{"compound": "CdRbSb", "space_group": "P4/nmm", "method": "PBEsol", "density [g/cc]": 5.337, "average nearest-neighbour interatomic distance [Å]": 3.180, "unit cell dimension a [Å]": 4.836, "cell parameter along the c axis [Å]": 8.505, "Rb-site bond length averaged over the 9 nearest neighbours [Å]": 3.727, "experiment": "a = 4.823 Å (single crystal, 100 K, single-crystal X-ray diffraction)"}
{"compound": "ZrHfSi₄", "space_group": "P2/c", "method": "PBEsol", "density [g/cc]": 6.620, "average nearest-neighbour interatomic distance [Å]": 2.629, "unit cell dimension a [Å]": 4.961, "b-axis lattice constant [Å]": 8.900, "cell parameter along the c axis [Å]": 4.962, "∠(a, c) of the conventional cell [deg]": 119.0}
{"compound": "Hg₂SeTe", "space_group": "P2", "method": "PBEsol", "density [g/cc]": 9.140, "average nearest-neighbour interatomic distance [Å]": 2.640, "unit cell dimension a [Å]": 7.647, "b-axis lattice constant [Å]": 4.384, "cell parameter along the c axis [Å]": 9.881, "∠(a, c) of the conventional cell [deg]": 90.24}
{"compound": "MoWN₂", "space_group": "P6₃/mmc", "method": "r²SCAN", "density [g/cc]": 12.62, "average nearest-neighbour interatomic distance [Å]": 2.161}
{"compound": "AuS", "space_group": "Fm-3m", "method": "PBEsol", "density [g/cc]": 10.98, "average nearest-neighbour interatomic distance [Å]": 2.587, "unit cell dimension a [Å]": 5.175, "minimum nearest-neighbour distance for Au [Å]": 2.587}
{"compound": "cuprite-type Ag₂O", "space_group": "Pn3̄m", "method": "LDA", "density [g/cc]": 7.707, "average nearest-neighbour interatomic distance [Å]": 2.009, "unit cell dimension a [Å]": 4.639, "Ag-site bond length averaged over the 2 nearest neighbours [Å]": 2.009, "experiment": "density = 7.14 g/cm³ (cubic, 289.65 K), a = 4.736 Å (cubic)"}
{"compound": "Sn₂ZnMgO₆", "space_group": "R3", "method": "PBEsol", "density [g/cc]": 6.172, "average nearest-neighbour interatomic distance [Å]": 2.035, "unit cell dimension a [Å]": 5.290, "cell parameter along the c axis [Å]": 14.09, "Mg-site bond length averaged over the 6 nearest neighbours [Å]": 2.122}
{"compound": "PbBeS2", "space_group": "R-3m", "method": "PBE", "density [g/cc]": 6.187, "average nearest-neighbour interatomic distance [Å]": 2.553, "unit cell dimension a [Å]": 3.644, "cell parameter along the c axis [Å]": 19.62, "Be-site bond length averaged over the 6 nearest neighbours [Å]": 2.419}
{"compound": "InAgTl₄H₈", "space_group": "Cmmm", "method": "PBE", "density [g/cc]": 6.476, "average nearest-neighbour interatomic distance [Å]": 2.066, "unit cell dimension a [Å]": 7.284, "b-axis lattice constant [Å]": 7.947, "cell parameter along the c axis [Å]": 9.287, "Tl-site bond length averaged over the 8 nearest neighbours [Å]": 2.876}
{"compound": "VHf₂N₃", "space_group": "Immm", "system": "spins alternating (001) planes", "method": "PBEsol", "density [g/cc]": 11.74, "average nearest-neighbour interatomic distance [Å]": 2.174}
{"compound": "NaCl-type GaAs", "method": "PBE", "density [g/cc]": 6.107, "average nearest-neighbour interatomic distance [Å]": 2.699, "unit cell dimension a [Å]": 5.398, "minimum nearest-neighbour distance for Ga [Å]": 2.699, "experiment": "GaAs (cubic, F-43m): density = 5.3 g/cm³ (single crystal)"}
{"compound": "Ag6AlSb", "space_group": "Pmm2", "method": "PBE", "density [g/cc]": 8.895, "average nearest-neighbour interatomic distance [Å]": 2.901, "unit cell dimension a [Å]": 4.763, "b-axis lattice constant [Å]": 6.061, "cell parameter along the c axis [Å]": 5.147, "Sb-site bond length averaged over the 12 nearest neighbours [Å]": 3.007}
{"compound": "ScAgCaN₂", "space_group": "R3m", "method": "PBEsol", "density [g/cc]": 5.008, "average nearest-neighbour interatomic distance [Å]": 2.208, "unit cell dimension a [Å]": 3.447, "cell parameter along the c axis [Å]": 21.36, "Ag-site bond length averaged over the 3 nearest neighbours [Å]": 2.234}
{"compound": "VTaLi₂Se₆", "space_group": "R3", "method": "PBEsol", "density [g/cc]": 5.879, "average nearest-neighbour interatomic distance [Å]": 2.427, "unit cell dimension a [Å]": 6.457, "cell parameter along the c axis [Å]": 16.89, "mean first-shell distance at the Se site [Å]": 2.545}
{"compound": "Cr₄N", "space_group": "P4̄3m", "method": "PBEsol", "density [g/cc]": 6.676, "average nearest-neighbour interatomic distance [Å]": 1.777, "unit cell dimension a [Å]": 3.808, "mean first-shell distance at the Cr site [Å]": 1.777}
{"compound": "Be₂Li₂CS", "space_group": "P4mm", "method": "PBE+D3(BJ)", "density [g/cc]": 2.132, "average nearest-neighbour interatomic distance [Å]": 2.048, "unit cell dimension a [Å]": 3.258, "cell parameter along the c axis [Å]": 5.577, "S-site bond length averaged over the 13 nearest neighbours [Å]": 2.640}
{"compound": "zinc-blende SiGe", "space_group": "F4̄3m", "system": "+1.2% biaxial strain in the (110) plane", "method": "PBEsol", "density [g/cc]": 3.867, "average nearest-neighbour interatomic distance [Å]": 2.406, "minimum distance from Si to its nearest neighbors [Å]": 2.406, "maximum first-shell Si–neighbour separation r_max [Å]": 2.420, "out-of-plane strain ε⊥ for the (110) orientation [%]": -0.531}
{"compound": "IrPdSi₂", "space_group": "P2₁/m", "method": "PBE", "density [g/cc]": 9.914, "average nearest-neighbour interatomic distance [Å]": 2.429, "unit cell dimension a [Å]": 5.491, "b-axis lattice constant [Å]": 3.534, "cell parameter along the c axis [Å]": 6.125, "∠(a, c) of the conventional cell [deg]": 90.68}
{"compound": "Be", "space_group": "P4₂/mnm", "method": "r²SCAN", "density [g/cc]": 1.868, "average nearest-neighbour interatomic distance [Å]": 2.157, "unit cell dimension a [Å]": 3.745, "cell parameter along the c axis [Å]": 2.285, "minimum nearest-neighbour distance for Be [Å]": 2.157, "experiment": "Be (α, hexagonal, P63/mmc): density = 1.84 g/cm³"}
{"compound": "WHfSe4", "space_group": "P3m1", "method": "rev-vdW-DF2", "density [g/cc]": 8.274, "average nearest-neighbour interatomic distance [Å]": 2.613, "unit cell dimension a [Å]": 3.543, "cell parameter along the c axis [Å]": 12.52, "Hf-site bond length averaged over the 6 nearest neighbours [Å]": 2.640}
{"compound": "Pb₂Si₃C₃Sn₂", "space_group": "R3m", "method": "rev-vdW-DF2", "density [g/cc]": 7.021, "average nearest-neighbour interatomic distance [Å]": 2.273, "unit cell dimension a [Å]": 3.247, "cell parameter along the c axis [Å]": 60.02, "mean first-shell distance at the Pb site [Å]": 3.125}
{"compound": "Ta₂SrLi₂Te₇", "space_group": "I4/mmm", "method": "PBE", "density [g/cc]": 6.451, "average nearest-neighbour interatomic distance [Å]": 2.848, "unit cell dimension a [Å]": 5.669, "cell parameter along the c axis [Å]": 21.73, "mean first-shell distance at the Te site [Å]": 2.819}
{"compound": "WTi2CrN4", "space_group": "P-3m1", "method": "PBE", "remark": "not the ground state", "density [g/cc]": 8.357, "average nearest-neighbour interatomic distance [Å]": 2.123, "unit cell dimension a [Å]": 2.867, "cell parameter along the c axis [Å]": 10.82, "Ti-site bond length averaged over the 6 nearest neighbours [Å]": 2.152}
{"compound": "Mn2CoPt", "space_group": "P4/mmm", "method": "r²SCAN", "density [g/cc]": 11.33, "average nearest-neighbour interatomic distance [Å]": 2.549, "unit cell dimension a [Å]": 2.955, "cell parameter along the c axis [Å]": 6.109, "Pt-site bond length averaged over the 8 nearest neighbours [Å]": 2.673}